DFT results

With MS1, we obtain for InGaAl2Sb4 (indium gallium aluminum antimonide) (Pmm2) a V/N of 30.8 Å³/atom.
With MS1, we obtain for As1 Ba3 Na3 Sb2 (P-62m) a V/N of 34.1 Å³/atom.
Calculations on intermetallic Ni2CuIn3 (Cmmm) with GGA-PBEsol yield a V/N of 17.1 Å³/atom.
With TM, we obtain for hexagonal BaBr2 (P-62m) a V/N of 33.2 Å³/atom. As measured, BaBr2 (Pnma) has a volume of 33.90 Å³/atom (diffraction).
With r²SCAN, we obtain for Ti2Se (titanium selenide) (P6_3/mmc) (-1.2% biaxial strain in the (0001) plane) a V/N of 17.2 Å³/atom. In the lab, unstrained Ti2Se (Pnnm) shows a volume of 16.46 Å³/atom (diffraction).
Calculations on NaCl-type SrO with PET-OMat-S (machine-learned potential) yield a V/N of 17.6 Å³/atom. When it is measured, the volume is 17.18 Å³/atom (diffraction).
Calculations on intermetallic CoAl2 (Fm-3m) with PET-OMAD-S (machine-learned potential) yield a V/N of 14.7 Å³/atom.
With GGA-PBEsol, we obtain for Ba2AlTaO6 (barium aluminum tantalum oxide) (Fm-3m) (+1% uniaxial strain along [001]) a V/N of 12.6 Å³/atom.
Calculations on B35 FeGe with LDA yield a V/N of 13.4 Å³/atom. In the lab, FeGe (P213) shows a volume of 12.89 Å³/atom (diffraction).
Calculations on Ca4 Ge1 Se5 (I4) with PET-OMAD-S (machine-learned potential) yield a V/N of 24.8 Å³/atom.
Calculations on Cd2 Hg2 S2 Se1 Te1 (Pm) (-1% uniaxial strain along [010]) with Stillinger-Weber (force field) yield a V/N of 27.6 Å³/atom.
With LDA, we obtain for sudovikovite (PtSe2) (+0.5% uniaxial strain along [11-20]) (remark: doubtful: it relaxed to a cell whose proportions differ from the given one's by over 8%) a V/N of 19.3 Å³/atom. In experiments on unstrained PtSe2 (P-3m1), the volume is 20.18 Å³/atom (diffraction).
Calculations on Zr3RhAl3Sn2 (P-62m) with LDA yield a V/N of 18.7 Å³/atom.
With GGA-PBEsol, we obtain for As1 Te2 (C2/m) a V/N of 27.5 Å³/atom.
With r²SCAN50+SOC, we obtain for Sr2PbSnO (P4/mmm) a V/N of 25.6 Å³/atom.
Calculations on CaLaPd2As2 (calcium lanthanum palladium arsenide) (P-3m1) (+2.4% uniaxial strain along [11-20]) with HSE12s+SOC yield a V/N of 22.0 Å³/atom.
With r²SCAN+rVV10, we obtain for TaRuSi (tantalum ruthenium silicide) (Cmcm) a V/N of 14.6 Å³/atom.
Calculations on Rb2MgCl4 (rubidium magnesium chloride) (I4/mmm) with r²SCAN yield a V/N of 28.9 Å³/atom.
Calculations on Cl3 Cs2 F2 Zn1 (Amm2) with HSE03 yield a V/N of 28.3 Å³/atom.
With GGA-PBEsol, we obtain for Pb2SiGe3 (Cm) a V/N of 27.6 Å³/atom.
Calculations on intermetallic CaPtIn5 (P4/mmm) with PET-OMat-S (machine-learned potential) yield a V/N of 24.5 Å³/atom.
Calculations on S2 Sb6 Se2 Te5 (C2/m) with r²SCAN+D3(BJ) yield a V/N of 30.1 Å³/atom.
With GGA-PBEsol, we obtain for cotunnite HfO2 (Pnma) (-1% uniaxial strain along [010]) a V/N of 9.7 Å³/atom. Measurements on unstrained HfO2 (P21/c) find a volume of 11.53 Å³/atom (diffraction).
Calculations on Cr2Ta2C3 (chromium tantalum carbide) (C2/m) (+3% biaxial strain in the (010) plane) with r²SCAN+rVV10 yield a V/N of 11.2 Å³/atom.